Computed values

## 4H-SiC, +0.5% biaxial strain in the (10-10) plane
r2SCAN meta-GGA results
remark: without LO-TO splitting
highest phonon wavenumber at q = 0 (without LO–TO splitting): 918 cm⁻¹
observed: unstrained SiC (3C (zinc blende), F-43m): highest zone-centre phonon = 797.5 cm⁻¹ (292 K, FTIR reflectance)

## ordered Ge0.5Si0.5C (space group R3m, rhombohedral), +3.6% shear strain between [1-100] and [0001]
HSE06 hybrid DFT results
calculated bandgap: 0.79 eV

## Ca2Zr2PbGeO10 (space group P1, triclinic)
AM05 results
remark: doubtful
mh* (harmonic average over directions): 3.196 m_e

## Sc2MnAgC (space group P4/mmm, tetragonal)
HSE06 hybrid DFT results
net spin moment: 0.00 Bohr magnetons per atom

## Mg4Hg2Se4TeS (space group Cm, monoclinic)
r2SCAN meta-GGA results
remark: doubtful
mh* (harmonic average over directions): 0.345 m_e

## PtGe3S4Se2Te2 (space group P1, triclinic)
PET-OMat-S+D3(BJ) (machine-learned potential) results
formation energy: -0.25 eV per atom

## Ba2HgO2Cl2 (space group C2/m)
DFT-LDA results
elastic Debye temperature θD: 205.1 K

## orthorhombic Cu2ZnSiS4, +0.75% uniaxial strain along [001]
r2SCAN meta-GGA results
frequency of the lowest Γ-point optical mode (negative values denote imaginary frequencies): 66.48 cm⁻¹
mean high-frequency relative permittivity: 6.699
n∞ (orientational average): 2.588

## CaHfPt2 (space group P4/mmm, tetragonal)
PET-OMat-S (machine-learned potential) results
K0: 100 GPa

## Au4Li (space group I4/mmm, tetragonal)
PET-OMat-S (machine-learned potential) results
formation energy: -0.23 eV per atom

## Co2Sn2Si (space group P-3m1, trigonal)
HISS results
calculated bandgap: 0.00 eV

## CaYC4 (space group Cmmm, orthorhombic)
r2SCAN meta-GGA results
length of lattice vector a: 5.284 angstrom
unit-cell edge length b: 6.259 angstrom
unit-cell parameter c: 5.281 angstrom
theoretical density: 3.366 g/cm3
avg. NN distance rNN: 1.679 angstrom
shortest center-to-vertex distance in the Y coordination polyhedron: 2.490 angstrom

## TiRh2Zn (space group Pmmm, orthorhombic)
DFT (PBEsol) results
transverse sound velocity vt of the polycrystalline aggregate: 2.870 km/s
elastic Debye temperature θD: 400.2 K

## WPt (space group Pmma, orthorhombic)
r2SCAN meta-GGA results
V/N: 15.3 Å^3/atom

## SrLa2AlC (space group P4/mmm, tetragonal)
HSE06 hybrid DFT results
V/N: 29.0 Å^3/atom

## MnAl2Te4 (space group I-42m)
r2SCAN meta-GGA results
net spin moment: 0.00 Bohr magnetons per atom

## Co4Sb3AsS4 (space group P1, triclinic)
HSE06 hybrid DFT results
V/N: 15.9 Å^3/atom

## CH4 (space group I-43m, cubic)
PBEsol+D3(BJ) results
V/N: 9.1 Å^3/atom

## Y4AsP2Se (space group P2/m), +1.5% biaxial strain in the (001) plane
rev-vdW-DF2 results
near-Fermi-level density of states (DOS, window half-width ≈ 0.2 eV): 0.220 states/eV per atom
energy relative to the unstrained structure: 5.042 meV/atom
half-trace of the in-plane stress tensor (compression negative): 2.241 GPa

## Sn2Ge7Si3 (space group P3m1, trigonal)
PET-OMat-S (machine-learned potential) results
frequency of the lowest Γ-point optical mode (negative values denote imaginary frequencies): 34.84 cm⁻¹

## Au2GeSSe2 (space group Cmc21)
HSE06 hybrid DFT results
calculated bandgap: 1.76 eV

## ScCu2In3 (space group P6/mmm)
PET-OMat-S (machine-learned potential) results
G_Hill: 29.14 GPa
Hill Young's modulus EH: 77.11 GPa
stiffness matrix element C11: 102.8 GPa
stiffness matrix element C12: 55.28 GPa
stiffness matrix element C13: 47.73 GPa
stiffness matrix element C33: 154.8 GPa

## Ti3SnO8 (space group Immm, orthorhombic)
HSE12s results
remark: doubtful: the cell and its end members may not have kept one structure
energy relative to the composition-weighted average of SnO2 and TiO2 in their P42/mnm forms: 26.09 meV/atom

## MgCu2Al3 (space group P4/mmm, tetragonal)
SCAN results
near-Fermi-level density of states (DOS, window half-width ≈ 0.2 eV): 0.282 states/eV per atom

## ZrPdGe (space group P6_3mc, hexagonal)
DFT (PBEsol) results
V/N: 17.3 Å^3/atom

## NbOFBr2 (space group C2, monoclinic)
r²SCAN+D3(BJ) results
V/N: 23.3 Å^3/atom

## Cs5AgI4 (space group I4/mmm, tetragonal)
r²SCAN+D4 results
frequency of the lowest Γ-point optical mode (negative values denote imaginary frequencies): 11.27 cm⁻¹
n∞ (orientational average): 1.729

## TiSi5Mo2Ru4 (space group I4/mmm, tetragonal)
DFT-LDA results
formation energy: -0.58 eV per atom

## GaAl2B2P5 (space group R3m, rhombohedral)
DFT-LDA results
calculated bandgap: 0.71 eV

## RbK3Na4S4 (space group I4mm, tetragonal), +5.4% shear strain between [100] and [001]
SCAN0 results
calculated bandgap: 4.46 eV

## Cu2Tl2STe3 (space group C2, monoclinic)
HSE06 hybrid DFT results
V/N: 29.0 Å^3/atom

## SrLaIr2P2 (space group P-3m1, trigonal)
r2SCAN meta-GGA results
near-Fermi-level density of states (DOS, window half-width ≈ 0.2 eV): 0.743 states/eV per atom